Calculated properties

Compound; Symmetry; Case; Method; Remark; Result; measured
SrY2CoO5; Immm; -2.4% biaxial strain in the (001) plane; DFT (PBEsol); doubtful: the k-mesh, or the interpolation on it, may be too coarse; largest local magnetic moment (spin contribution) 1.669 μB; -
CuAl2-type Ta₂Ni; No. 140; -; DFT (PBEsol); -; "theoretical density 15.30 g/cm^3; mean distance to the closest neighbouring atom 2.543 Å; lattice parameter a 6.161 Å; cell parameter along the c axis 4.808 Å; mean distance between the tantalum site and the 15 closest atoms 2.966 Å"; a = 6.216, c = 4.872 Å (diffraction)
Sb2S3; -; sheet, +1.5% biaxial strain in its plane; DFT (PBEsol); -; "mean distance to the closest neighbouring atom 2.503 Å; geometric thickness (center to center of the outermost atoms) 4.826 Å; distance from antimony to the closest atom in its first coordination shell 2.425 Å; longest Sb–neighbour distance in the first coordination sphere 2.899 Å"; -
ordered Ba₀.₅Sr₀.₅HfO₃; No. 123; pressure: 3 GPa; TPSS; -; calculated energy band gap 3.76 eV; -